HSE gives PtSrSe6 in P-1 a calculated band gap E_g of 1.1 eV.
HSE gives BaAl2Se2Te2 in Cccm a calculated band gap E_g of 2.9 eV.
r²SCAN gives BaPt2Zn2 in I4/mmm (+1.12% shear strain between [100] and [001]) a calculated band gap E_g of 0.0 eV.
rVV10 gives ordered PdSi0.5Ge0.5S3 in Cm a calculated band gap E_g of 1.0 eV.
r²SCAN gives MgYScNi2 in I-4m2 (on the lattice of MgYScPt2) a calculated band gap E_g of 0.0 eV.
HSE gives NiAs-type MgS a calculated band gap E_g of 4.4 eV.
HSE06+D3(BJ) predicts that ordered MgCl1.5Br0.5 in Pmm2 has a calculated band gap E_g of 5.4 eV.
HSE gives SrAlGaPo4 in I222 a calculated band gap E_g of 0.8 eV.
HSE predicts that Zr3S2Se4 in P-3m1 has a calculated band gap E_g of 1.0 eV.
r²SCAN predicts that GaSn2CuO4 in C2/m has a calculated band gap E_g of 1.1 eV.
r²SCAN predicts that Mg2Ti2Au2AgZn in P-4m2 has a calculated band gap E_g of 0.0 eV.
DFT-LDA gives SnIn2F4 in I4/mmm a calculated band gap E_g of 0.4 eV.
HSE predicts that Ca6Te2Se3 in C2/m has a calculated band gap E_g of 0.9 eV.
DD-RSH-CAM predicts that ordered Mg0.75Hg0.25S in P-43m (external pressure of 4 GPa) has a calculated band gap E_g of 3.8 eV.
mBJ predicts that ordered In0.5Al0.5P in P-4m2 (ε_biax = +3% in the (001) plane) has a calculated band gap E_g of 2.4 eV. Measurements on In0.5Al0.5P (zincblende random alloy, F-43m) find a smallest direct gap of 2.6 eV (film, low-temperature optical absorption).
ωB97X predicts that ordered Rb2S0.5Se0.5 in R-3m (keeping the K4SSe lattice) has a calculated band gap E_g of 7.1 eV.
HSE predicts that ZnAl2SnN4 in I-4 has a calculated band gap E_g of 3.0 eV.
HISS gives AlPd2Nb in P4/mmm a calculated band gap E_g of 0.0 eV.
r²SCAN+rVV10 predicts that L21 GaNi2Nb has a calculated band gap E_g of 0.0 eV. Experimentally, GaNi2Nb (Fm-3m) has a band gap of 0 eV (Heusler, a metal, no gap).
HSE predicts that VRu3Ta2N6 in P-6m2 (keeping the Ta2Nb3VN6 lattice) has a calculated band gap E_g of 0.0 eV.
GGA-PBEsol predicts that Ti2Hf3CN4 in P-6m2 has a calculated band gap E_g of 0.0 eV.
DD-PBE0 predicts that BAl4As4Sb in I-4m2 has a calculated band gap E_g of 0.9 eV.
HSE gives TiGa in P4/mmm (on the lattice of TiAl) a calculated band gap E_g of 0.0 eV.
HSE06+D3 gives CdI2-type SiS2 (+3% (0001) biaxial strain, out-of-plane dimension fixed) a calculated band gap E_g of 2.3 eV.
GW (G0W0 from HSE06) predicts that SnGe3S4 in Pm (-2.4% biaxial strain in the (001) plane) has a calculated band gap E_g of 1.1 eV. Experiment gives Ge0.75Sn0.25S (Pnma) a band gap of 1.4 eV (nanostructure, diffuse reflectance).
TM predicts that D022 VNi3 in I4/mmm (+1.5% biaxial strain in the (001) plane, other dimensions held) has a calculated band gap E_g of 0.0 eV.
HSE gives ordered In0.5Ga0.25Al0.25Te in C2 a calculated band gap E_g of 1.1 eV.
GGA-PBEsol gives Ca6SeTe5 in C2/m a calculated band gap E_g of 1.4 eV.
HSE predicts that wurtzite CdSe (+1.12% [1-100]/[0001] shear strain) has a calculated band gap E_g of 1.6 eV. Experimentally, unstrained CdSe (wurtzite, P63mc) has a band gap of 1.75 eV (298 K).
r²SCAN gives PdRh2Ti in P4/mmm a calculated band gap E_g of 0.0 eV.
GW (G0W0 from r²SCAN) gives SnSi3 in P3m1 (-3% uniaxial strain along [0001]) (remark: doubtful) a calculated band gap E_g of 0.5 eV.
HSE06+D3(BJ) predicts that V2Te in P4/nmm (keeping the Ta2Te lattice) has a calculated band gap E_g of 0.0 eV.